First-principles data

Q: What does r²SCAN give for Y2O3 (Ia-3) (bixbyite-type structure, in tension along [110], other stresses relaxed)?
A: The minimum eigenvalue of the acoustic tensor at 15% tensile strain is 21.0 GPa.

Q: What does r²SCAN give for the recoil ejection of HfCl2 from the surface of rearranged form of bare monoclinic HfO2(001), then modified (added HCl: 5.7 per nm²) (kick along the outward normal to the entire HfCl2 group with the ligands it shares with neighbours, 5 Hf–O and 1 Cl–Hf surface bonds, Hf 2.20 Å beneath the top atom, cell area 1.06 nm², 0 K)?
A: The average QTAIM charge of the O atoms directly bonded to it before the impulse is -1.32 e.

Q: What does HSE06 ΔSCF on r2SCAN+rVV10 geometries give for a C atom (in C7H9MgO3; bonded to H, 2 C and Mg) of the adsorbed product of the step O-Mg(EtCp)* + O3 → O-Mg(EtCpO3)* (earlier: Mg(EtCp)2 binds at O-H and loses EtCp as EtCpH) on α-cristobalite SiO2(101) surface with 4.9 single silanol groups per nm² (coverage 0.61 × 10¹⁴ cm⁻²) (remark: its lab check passed, but had no case like this; the product may have lower forms)?
A: The C 1s core ionization energy (relative to the vacuum level of the surface with no adsorbate, calibrated using one experimental peak) is 288.72 eV.

Q: What does HSE06 ΔSCF on r2SCAN+rVV10 geometries give for a C atom (in C10H10Ni; bonded to H and 2 C, and to Si of the surface; one of 2 alike) of reacted NiCp2 (inserted into a surface Si-Si bond) on Si(100)-(2×1), with one OH and one H on each dimer, and every OH on the same side of the row (coverage 0.85 per nm²) (remark: its lab check passed, but had no case like this; the surface is metastable, as it has a lower form; other products may be lower)?
A: The C 1s core ionization energy (relative to the vacuum level of the surface with no adsorbate, calibrated using one experimental peak) is 288.75 eV.

Q: What does RPBE//rev-vdW-DF2 give for the reaction Rh(CH2CHCHCH2)(Cp)* → Rh(cyclo[CCHCHCHCH])(CH2CHCHCH2)* + H* on Rh(111) precovered with 5.7 NH per nm² (1.57 nm² cell)?
A: The ETS − E(gas-phase reactant) is 2.14 eV and the transition-state energy relative to that on the clean surface, both referenced to the gas phase is 2.02 eV.

Task: estimate the PBEsol ΔSCF on r2SCAN geometries result for hafnium substituting for aluminum next to hafnium substituting for aluminum in w-AlN (charge -2, atom: N with 2 Al at 1.76 to 1.83 Å and 2 Hf at 2.10 Å, 2.1 Å from the defect) (remark: such values missed their lab check; less sure, as charge may have moved towards the hole).
Answer: N 1s binding energy shift with respect to the pristine bulk -2.17 eV

Task: estimate the r²SCAN result for an O atom (bonded to 1 In and 2 Ga; 3.29 Å from the defect) at an O vacancy (charge 0; the missing O was bonded to 1 Ga and 2 Zn; nearest metals Zn at 1.5 Å, Ga at 1.7 Å, Zn at 1.9 Å, Ga at 3.2 Å and In at 3.6 Å) in amorphous 1:4:1 indium-gallium-zinc oxide (remark: not checked against measurements; a learned potential made the glass; includes a lasting rearrangement of the glass; with the core hole its sign may differ).
Answer: O 1s XPS binding energy shift (initial-state approximation) referenced to the mean of all O sites in the defect-free film 0.53 eV and change in the atom's initial-state O 1s binding energy on introducing the defect -0.07 eV

Task: estimate the RPBE result for the zinc-containing Σ = 3 (111)[1-10] symmetrical tilt (coherent twin) boundary in face-centred cubic Ir (with 1.3 solute atoms per square nanometre) (remark: the same calculation in r2SCAN missed its lab check).
Answer: impurity segregation energy at its preferred segregation site, relative to its preferred site in bulk iridium (negative if bound) -0.19 eV

Task: estimate the r2SCAN+rVV10 result for a Hf atom (in Cl4Hf; bonded to 4 Cl, and to 2 F of the surface) of reacted HfCl4 (turned into Cl4FHf (with F from the slab, on F and Ga)) on GaN(10-10), with one F on each top Ga and one H on each top N (coverage 1.01 × 10¹⁴ cm⁻²) (remark: other products may be lower).
Answer: smallest bonded Hf–Cl distance 2.31 Å, maximum Hf–Cl bond length 2.89 Å, min. Hf-F bond length (to surface) 1.95 Å, max. Hf-F bond length (adsorbate-substrate) 2.22 Å and height relative to the topmost heavy atom of the surface before adsorption 1.9 Å

In the lab, IrSi (Pnma) shows a = 5.558, b = 3.211, c = 6.273 Å (diffraction, on the paper's own axes).
Task: estimate the RPBE result for IrSi (Pnma) (MnP-type, b < a < c).
Answer: a 5.593 Å, cell length b 3.288 Å and c 6.333 Å

Task: estimate the r²SCAN result for a Zn atom (bonded to 4 O; to 5 O without the defect; 2.75 Å from the defect) at interstitial H (charge -1; as H on metal; nearest metals Zn at 1.6 Å, Zn at 1.7 Å, Zn at 2.8 Å, Zn at 2.8 Å and Ga at 3.0 Å) in amorphous 2:1:3 indium-gallium-zinc oxide (remark: not checked against measurements; a learned potential made the glass; usually not the lowest form at this charge; without the cell's charged background, about 0.2 eV higher per unit of positive charge; with the core hole its sign may differ).
Answer: Zn 1s XPS binding energy shift (initial-state approximation) referenced to the mean of all Zn sites in the defect-free film 0.05 eV and change in the atom's initial-state Zn 1s binding energy on introducing the defect 0.03 eV

Task: estimate the RPBE on r2SCAN geometries result for Sc migration by the vacancy mechanism in Ni3Si (Pm-3m) (starting from Sc on Ni's site and a vacancy of Ni, whose lowest pair has Sc moved to Si's site) (remark: not checked against measurements; an upper bound; activation energies built on it missed their lab check).
Answer: migration energy for three-dimensional diffusion 1.11 eV and maximum saddle-point energy of the dopant-moving jumps, with the lowest dopant–vacancy pair as zero 0.02 eV

Q: What does LAK on r2SCAN geometries give for a Ga atom (bonded to 5 O; to 6 O without the defect; 2.36 Å from the defect) at an O vacancy holding two H (charge +2; as one H on metal and a hydroxyl; the missing O was bonded to 2 Ga and 1 Zn; nearest metals Ga at 1.7 Å, Zn at 2.1 Å, Ga at 2.9 Å, Ga at 3.1 Å and Zn at 3.3 Å) in amorphous 1:2:1 indium-gallium-zinc oxide (remark: such values missed their lab check; a learned potential made the glass; includes a lasting rearrangement of the glass)?
A: The ⁷¹Ga quadrupole coupling C_Q (eQV_zz/h) is 8.4 MHz.

Task: estimate the HSE result for interstitial Co in alpha-Al2O3 (R-3c) (charge +2, spin 3/2, about Ci symmetry, nucleus: Al with 6 O at 1.81 to 2.08 Å, 2.84 Å from the atom with the most spin, mean of 2 alike) (remark: the isotropic part lacks core polarization).
Answer: isotropic hyperfine parameter a for ²⁷Al 0.74 MHz and b(²⁷Al) = (A∥ − A_iso)/2 0.83 MHz

Q: What does PBEsol on rescaled r2SCAN geometries give for an isolated 2.95 nm thick (110) slab of TiAl (P4/mmm) (21-atomic-layer film, symmetric Al termination, indexed in the four-atom cell setting) (remark: functionals differ widely on its moments)?
A: The max. site magnetic moment is 0.00 μB.

Task: estimate the HSE06 on r2SCAN geometries result for an In atom (bonded to 5 O; 3.75 Å from the defect) at interstitial H (charge -1; as a hydroxyl; nearest metals Ga at 2.5 Å, In at 2.7 Å, In at 2.9 Å, In at 2.9 Å and In at 3.0 Å) in amorphous 3:2:1 indium-gallium-zinc oxide (remark: such values missed their lab check, which had only other elements; a learned potential made the glass; it may ionize in a larger cell; metals trap two of the electrons, and in HSE06 such forms are almost never as stable as charge +1; includes a lasting rearrangement of the glass).
Answer: ¹¹⁵In quadrupolar coupling constant C_Q -262 MHz

Q: What does ωB97X-D3(BJ) give for the transition state of the gas-phase protolysis SiH(N(CH3)2)3 + CH3OH → SiH(N(CH3)2)2(OCH3) + HN(CH3)2 (singlet path)?
A: The imaginary-mode wavenumber (magnitude) is 1030 cm⁻¹ and the net Hirshfeld charge on the first reactant moiety is 0.09 e.

Q: What does r2SCAN on HSE06 geometries give for a boron-on-nitrogen antisite in cubic BN (charge +3, spin 1/2, about C1 symmetry, nucleus: N with 5 B at 1.58 to 1.71 Å, 1.7 Å from the atom with the most spin) (remark: this charge is never the stable one)?
A: The ¹⁴N quadrupole coupling constant e²qQ/h is 2.24 MHz and the spin-up minus spin-down electron count in the atom's Voronoi cell is 0.036 electrons.

Q: What does transition-state theory on r2SCAN+rVV10 give for the reaction N-H* + Si(NCO)4 → N-Si(NCO)3* + HNCO (first ligand exchange) on β-Si3N4(0001) with 6.0 NH2 and 6.0 NH per nm² (1.50 nm² cell) (remark: this method missed its lab check on barriers)?
A: The log10 of the rate constant (s⁻¹) for reaction from the adsorbed state at 300 °C is 10.6 and the log10 of the rate constant (s⁻¹) for reaction from the adsorbed state at 400 °C is 10.9.

Task: estimate the r²SCAN result for rutile GeO2 (P42/mnm) containing 7.5×10²⁰ cm⁻³ substitutional Zr on Ge sites (2.08% site fraction) (periodically doped with neutral impurities, r2SCAN cell parameters from before doping, excluding SOC) (remark: not checked against measurements).
Answer: VBM energy of the doped crystal relative to the pristine VBM, after alignment at the host cores -0.004 eV, unfolded weight at the valence band edge Ev 99 %, zirconium character of the valence band edge 0.0 %, change in CBM energy due to doping, with the host atom cores as reference 0.113 eV, spectral weight PKm(k) of the conduction band edge state 96 % and CBM weight on Zr 0.2 %

Q: What does HSE give for an O atom (bonded to 3 Al at 1.78 to 1.85 Å; 3.2 Å from the defect's centre; 2.7 Å into the amorphous Al2O3 from the interface at the Si face (0001) of 4H-SiC) at an O vacancy (charge +2; 2.9 Å into the amorphous Al2O3 from the interface at the Si face (0001) of 4H-SiC) in a stack of Al2O3 layer on the 4H-SiC(0001) surface (remark: one small model of the interface; includes a wider rearrangement of the stack; atoms move off their sites)?
A: The ground-state intrinsic atomic orbital charge q_IAO of O is -0.90 e.

Q: What does HSE give for interstitial Pd in WO3 (P21/c) (remark: a lower state may be missing; less sure for a partly filled d or f shell; the host's gap is unsure; this method missed its lab check)?
A: The (2+/+) level relative to the valence band maximum is 2.19 eV and the (2+/+) level's depth below the conduction band minimum is 0.97 eV.

Q: What does HSE06 on r2SCAN geometries give for amorphous SiO2 with one OH group to six Si, containing one interstitial Ga atom (q = 0, average of the lowest-energy sites of the cells) (remark: not checked against measurements; the glass is a bond-switching model)?
A: The insertion energy relative to an isolated Ga atom is -0.66 eV.

Q: What does r2SCAN molecular dynamics give for one impact of a neutral 25 eV Cl atom on bare (0001) face of Ru (incidence: normal, impact parameters: 0.77 Å (first-layer Ru) and 1.30 Å (Ru, 2.0 Å deep), slab temperature: 0 K, depth origin: topmost host atom, positive downward) (remark: one trajectory, not a mean)?
A: The kinetic energy of the substrate at t = 0.7 fs is 0.00 eV, the kinetic energy of the substrate at t = 5.9 fs is 0.00 eV, the kinetic energy of the substrate at t = 11 fs is 0.00 eV, the kinetic energy of the substrate at t = 16.3 fs is 0.20 eV, the kinetic energy of the substrate at t = 20.2 fs is 3.39 eV and the kinetic energy of the substrate at t = 24.1 fs is 9.19 eV.